At the HSE level, InV4NiSe8 (space group F-43m) (remark: doubtful) shows a maximum site-projected spin moment of 1.657 μ_B.
According to GGA-PBEsol, Ba2 Se3 Sr2 Te1 (space group Pmmm) (+2% isotropic strain within the (001) plane) has a calculated electronic band gap of 1.69 eV.
As measured, Pd2 Si2 U1 (I4/mmm) has a volume of 17.67 Å³/atom (diffraction). At the DFT-LDA level, Pd2 Si2 U1 (space group I4/mmm) shows a V/N of 16.0 A^3/atom.
According to DFT-LDA, tetragonal triuranium silicide has an electronic density of states near the Fermi level (within about 0.4 eV) of 2.287 states/eV per atom.
According to r2SCAN+D3(BJ), Pt2 Se5 Te3 Zr2 (space group P3m1) (-1.2% isotropic strain within the (0001) plane) has a cell length a of 3.810 angstrom, a c-axis length of 23.55 angstrom, a ρ_calc of 7.572 g/cc, an average nearest-neighbor distance of 2.650 angstrom, a min. Pt–1NN distance of 2.552 angstrom and a d_max from Pt to its first coordination shell of 2.635 angstrom.
As measured, Cr3Si (Pm-3n) has a shear modulus of 137 GPa and a Young's modulus of 342 GPa (single crystal, Voigt-Reuss mean of ultrasonic elastic constants). According to r²SCAN, trichromium silicide (Cr3Si) (space group Fm-3m) (remark: doubtful) has an electronic density of states near the Fermi level (within about 0.2 eV) of 0.652 states/eV per atom, a ⟨vF⟩ of 2.510 10⁵ m/s, a spin polarisation near the Fermi level of -99.98 %, a G_VRH of 90.03 GPa, a VRH Young's modulus of 216.1 GPa and an elastic stiffness coefficient c11 of 211.7 GPa.
When BaSi2 (Pnma) is measured, the smallest direct gap is 1.39 eV (film, 500 nm, 295 K, direct absorption edge from photocurrent spectrum). At the B1WC level, orthorhombic barium disilicide shows a calculated smallest direct gap of 1.655 eV.
According to r²SCAN, Zr3Ni4 (space group I4/mmm) has an electronic density of states near the Fermi level (within about 0.2 eV) of 0.821 states/eV per atom.
At the GGA-PBEsol level, AlGa3AsSb3 (space group P3m1) shows an electronic density of states near the Fermi level (within about 0.2 eV) of 0.035 states/eV per atom.
According to GAM, delafossite silver indium oxide (space group R-3m) (-3% isotropic strain within the (11-20) plane) has an electron effective mass of 0.28 mₑ.
According to r²SCAN, As2 Bi1 Sc3 (space group P6_3/mmc) (in the Sc3P2Bi lattice) has an electronic density of states near the Fermi level (within about 0.4 eV) of 0.302 states/eV per atom.
At the DFT-LDA level, Fe1 Ni2 S4 (space group C2/m) (in the FeV2S4 lattice) shows an electronic density of states near the Fermi level (within about 0.2 eV) of 0.726 states/eV per atom, a spin polarisation near the Fermi level of -29.93 % and a maximum site-projected spin moment of 0.572 μ_B.
According to PBE+U, Bi3 Cr1 Nb1 O9 (space group P2_1) has a V/N of 13.7 A^3/atom.
According to OFR2, Fe3 S4 Zn1 (space group P-43m) (remark: not the ground state; doubtful) has a heat of formation of -0.18 eV/atom.
At the r²SCAN level, Bi1 H1 K1 Tl1 (space group P3m1) shows a V/N of 30.0 A^3/atom.
According to r²SCAN, Ge2 Pb1 Sn1 (space group Cm) has an electronic density of states near the Fermi level (within about 0.4 eV) of 0.102 states/eV per atom and an energy relative to the Pmc21 ordering of 3.197 meV atom⁻¹.
At the GGA-PBEsol level, Ag2 In1 Sb1 (space group P2_1/m) shows a heat of formation of 0.03 eV/atom.
According to SCAN0, C1 Ho2 N2 O2 (space group P-3m1) has a calculated electronic band gap of 5.86 eV.
According to GGA-PBEsol, Cu2 Se2 Te1 Ti1 (space group Imm2) (+3% isotropic strain within the (001) plane) has a calculated smallest direct gap of 0.374 eV.
At the HSE level, BSb (space group P42/mnm) shows a calculated smallest direct gap of 1.353 eV and a directional harmonic mean hole mass ⟨1/mh*⟩⁻¹ of 0.268 mₑ.
At the HSE level, Co1 Nb1 O6 Sr2 (space group Fm-3m) shows a V/N of 11.6 A^3/atom.
According to HSE, Nb4 Pt3 Rh1 (space group Pmmm) has a V/N of 15.8 A^3/atom.
According to SevenNet-l3i5 (machine-learned potential), Mo2B (space group P-31m) has a G_VRH of 81.04 GPa, a VRH Young's modulus of 222.6 GPa, an elastic stiffness coefficient c11 of 383.7 GPa, an elastic stiffness coefficient c12 of 227.7 GPa, an elastic stiffness coefficient c13 of 254.7 GPa and an elastic stiffness coefficient c33 of 399.1 GPa.
At the GFN1-xTB (tight binding) level, Ga2 In2 P3 Sb1 (space group Cm) (+3% biaxial strain in (010), no Poisson relaxation) shows an energy relative to the unstrained structure of 20.46 meV atom⁻¹ and an average in-plane normal stress (+ tensile, − compressive) of 4.064 GPa.